formula  symmetry  system  functional  remark  result  measured
InGaPAs  R3m  +0.75% biaxial strain in the (0001) plane  GFN1-xTB (tight binding)  -  E$_{strain}$ 0.972 meV per atom; avg. in-plane stress (+ = tension) 0.845 GPa  -
AuMn  Pm$\bar{3}$m, cubic  uniaxially strained by +1% along [001]  LDA+SOC  -  net spin moment 0.00 Bohr magnetons per atom  -
IrO$_{4}$Rh  Pmn2$_{1}$, orthorhombic  -  DFT (PBEsol)  -  lattice parameter a 3.125 Å; lattice constant b 8.947 Å; unit-cell parameter c 4.479 Å; ρ 9.525 g/cm^3; mean nearest-neighbour (NN) spacing 1.943 Å; shortest Rh–neighbor distance in the first coordination shell 1.935 Å  -
HfO$_{9}$Pb$_{3}$Zr$_{2}$  P3m1, trigonal  biaxial ε$_{∥}$ = -1.5%, (0001) plane  DFT (PBEsol)  -  harmonic mean of the directional hole effective masses 0.843 mₑ; E$_{strain}$ 5.817 meV per atom; avg. in-plane stress (+ = tension) -4.144 GPa  -
Co$_{2}$NiSi$_{2}$V  Pmc2$_{1}$, orthorhombic  -  SevenNet-0 (machine-learned potential)  -  volume 11.7 Å³ per atom  -
GeSi3C3Sn  P3m1  -  DFT (LDA)  -  electronic density of states near the Fermi level (within about 0.2 eV) 0.227 states/eV per atom  -
Ni5AuZn6  Pmmm  -  DFT (PBEsol)  -  ΔH$_{f}$ -0.25 eV atom⁻¹  -
CuFe$_{4}$Ni$_{2}$  R$\bar{3}$m, rhombohedral  -  DFT (PBE)  -  volume 11.8 Å³ per atom  -
HfO$_{4}$Si  Cmmm, orthorhombic  (001)-plane biaxial strain: -3%, cell clamped out of plane  PET-OMAD-S (machine-learned potential)  without LO-TO splitting  highest phonon wavenumber at q = 0 (without LO–TO splitting) 937 1/cm  unstrained HfO4Si (I41/amd): highest zone-centre phonon 1022 cm⁻¹ (powder, Raman spectroscopy)
Pt$_{3}$Se$_{5}$Te$_{3}$Zr  P3m1, trigonal  biaxial ε$_{∥}$ = +2%, (0001) plane  PBE+D3(BJ)  -  volume 23.2 Å³ per atom  -
Co3Ni3Sn4TeS3  Cm  -2.4% uniaxial strain along [010]  PET-OMAD-S (machine-learned potential)  -  volume 15.9 Å³ per atom  -
AuIn$_{2}$  R3m, rhombohedral  uniaxially strained by +0.75% along [0001]  DFT (PBE)  -  lattice parameter a 3.695 Å; unit-cell parameter c 19.14 Å; ρ 9.388 g/cm^3; mean nearest-neighbour (NN) spacing 2.884 Å; shortest In–neighbor distance in the first coordination shell 2.883 Å; d$_{max}$ from In to its first coordination shell 2.885 Å  unstrained AuIn2 (Fm-3m): density 10.3 g/cm³
phenacite-type Ge$_{3}$N$_{4}$  -  (0001)-plane biaxial strain: +1.5%, cell clamped out of plane  DFT (PBEsol)  -  mean nearest-neighbour (NN) spacing 1.862 Å; shortest N–neighbor distance in the first coordination shell 1.861 Å; d$_{max}$ from N to its first coordination shell 1.879 Å  -
CdMnSeTe  P3m1, trigonal  -  PET-OMat-S (machine-learned potential)  -  lowest Γ-point phonon frequency excluding acoustic modes (imaginary reported as negative) 57.52 1/cm  -
δ2-MoN  -  biaxial ε$_{∥}$ = +0.75%, (11$\bar{2}$0) plane  DFT (r2SCAN)  -  lattice parameter a 2.866 Å; unit-cell parameter c 5.718 Å; ρ 9.041 g/cm^3; mean nearest-neighbour (NN) spacing 2.182 Å; shortest N–neighbor distance in the first coordination shell 2.182 Å; d$_{max}$ from N to its first coordination shell 2.184 Å  unstrained MoN (hexagonal): density 9.2 g/cm³ (298 K)
BaHf$_{2}$O$_{6}$Pb  Pmm2, orthorhombic  -  DFT (PBEsol)  -  volume 14.3 Å³ per atom  -
MoSeTe  -  sheet, +0.75% in-plane uniaxial strain perpendicular to the shortest lattice vector  DFT (PBE)  doubtful  valence band maximum below the vacuum level 5.51 eV  -
GaN$_{4}$Y$_{3}$  R$\bar{3}$m, rhombohedral  -  SevenNet-0 (machine-learned potential)  -  B$_{0}$ 156 GPa  -
Al$_{2}$GaLuO$_{6}$  Cm, monoclinic  -  MACE-MPA-0 (machine-learned potential)  -  ΔH$_{f}$ -2.99 eV atom⁻¹  -
NaLiMn2S4  Pmm2  -0.5% biaxial strain in the (001) plane  DFT (PBE)  not the ground state  electronic density of states near the Fermi level (within about 0.2 eV) 0.444 states/eV per atom; maximum atom-resolved spin moment 3.748 Bohr magnetons; E$_{strain}$ 0.334 meV per atom; avg. in-plane stress (+ = tension) -0.385 GPa  -
Fe4GeSi3  R3  +3% biaxial strain in the (0001) plane  MACE-MPA-0 (machine-learned potential)  -  volume 11.7 Å³ per atom  -
S$_{3}$Sb$_{4}$Te$_{3}$  C2/m, monoclinic  biaxial ε$_{∥}$ = -1.5%, (100) plane  MACE-MPA-0+D3(BJ) (machine-learned potential)  -  E$_{strain}$ 2.339 meV per atom; avg. in-plane stress (+ = tension) -0.885 GPa  -
Al3CuS3Te2  P-62m  -  DFT (PBEsol)  -  volume 27.8 Å³ per atom  -
AgAu$_{3}$In  P3m1, trigonal  biaxial ε$_{∥}$ = -2%, (0001) plane  DFT (LDA)  -  volume 19.0 Å³ per atom  -